First-principles data

Within r2SCAN + spin-orbit coupling, KLi2S4V (Ama2, no. 40) is found to have an energy separation of the spin-split valence bands of 0.00 meV and a magnitude of the conduction-band spin splitting of 4 meV.
Within r2SCAN meta-GGA, InGeF7 (P21) is found to have an electron effective mass of 0.45 m₀.
In the lab, K2PdC2 (P-3m1) shows an optical gap of 2.55 eV (at the absorption edge's inflection point, at an unstated temperature, by diffuse reflectance, on a powder). K2PdC2 (P-3m1) was studied in r2SCAN meta-GGA, where its E_g (r2SCAN, no SOC) equals 1.58 eV.
Within r2SCAN meta-GGA, Ti4GeC2P (P-6m2) is found to have a stiffness matrix element C11 of 318 GPa, a stiffness matrix element C12 of 87.9 GPa, a stiffness matrix element C13 of 111 GPa, a stiffness matrix element C33 of 337 GPa and a stiffness matrix element C44 of 145 GPa.
C11H17ClO2 (P-1, no. 2) was studied in r2SCAN+rVV10, where its electric field gradient V_zz at Cl equals 33.2 ×10²¹ V/m², its asymmetry parameter of the electric field gradient at Cl equals 0.14, its absolute value of the nuclear quadrupole coupling constant of chlorine equals 65.5 MHz and its highest nuclear quadrupole resonance frequency of chlorine equals 32.9 MHz.
Within r2SCAN meta-GGA, CoMnTaTi (P4mm, no. 99) (remark: metallic, and in good metals electrons carry most of the heat) is found to have a B/G ratio of 2.18, a longitudinal acoustic velocity of 5.62 km/s, a shear wave velocity of 3.00 km/s, an average sound velocity of 3.35 km/s, a Debye temperature of 417 K and a minimum lattice thermal conductivity κ_min of 1.1 W/m·K.
Within r2SCAN meta-GGA, CrPdPtRh (P4mm, no. 99) is found to have a magnetization M of 0.0 μB/atom.
Cl3Na2O12Te4Y3 (C2/c, no. 15) was studied in r2SCAN shifted to the HSE06 gap, where its n (λ = 589 nm, E nearly ⊥ bc) equals 1.96, its n (E ∥ b, λ = 589 nm) equals 2.02 and its n(589 nm) at 7° from c equals 2.03.
Within r2SCAN meta-GGA, Mo2NiPt (Pmm2, no. 25) is found to have a Ni–Pt nearest-neighbor distance of 2.66 Å, a minimum Mo–Mo interatomic distance of 2.68 Å and a Mo–Ni nearest-neighbor distance of 2.68 Å.
Within r2SCAN + spin-orbit coupling, Cu2(SO4)3 (C2/c) is found to have an energy separation of the spin-split valence bands of 0.00 meV, a spin-splitting coefficient α_VB of 0.00 eV Å, a magnitude of the conduction-band spin splitting of 0.00 meV and a spin-splitting parameter α of the conduction band of 0.00 eV Å.
C12H16MoO6S4 (P-1, no. 2) was studied in r2SCAN+rVV10, where its electron occupation of the 4d subshell per molybdenum atom equals 4.6, its occupied Mo 4d band center relative to the valence band maximum equals -2.13 eV, its electron occupation of the 1s subshell per hydrogen atom equals 0.6, its occupied H 1s band center relative to the valence band maximum equals -6.64 eV, its electron occupation of the 2p subshell per carbon atom equals 2.8 and its occupied C 2p band center relative to the valence band maximum equals -5.66 eV.
AgGa2La4 (R-3m, no. 166) was studied in r2SCAN meta-GGA, where its plasma energy ħω_p equals 2.30 eV, its rms band velocity at the Fermi level equals 2.42 ×10⁵ m/s, its ρ_0λ product equals 24.6 ×10⁻¹⁶ Ω m², its smallest intraband plasma frequency equals 2.19 eV, its maximum Drude plasma frequency equals 2.35 eV and its resistivity scaling figure of merit ρλ for the best axis equals 23.1 ×10⁻¹⁶ Ω m².